GFN1-xTB (tight binding) predicts that ZnTi2O4 in Fd-3m (+1% biaxial strain in the (111) plane) has an average volume per atom of 10.2 Å³/atom.
HSE06 gives tetragonal AuBGeS4 in I-4, no. 82 an average volume per atom of 19.6 Å³/atom.
PBEsol predicts that rutile NiF2 in P42/mnm has an average volume per atom of 10.9 Å³/atom. As measured, NiF2 (P42/mnm) has a volume of 11.11 Å³/atom (diffraction).
PBEsol gives monoclinic Ir3Ag4Cu in P2/m, no. 10 an average volume per atom of 15.1 Å³/atom.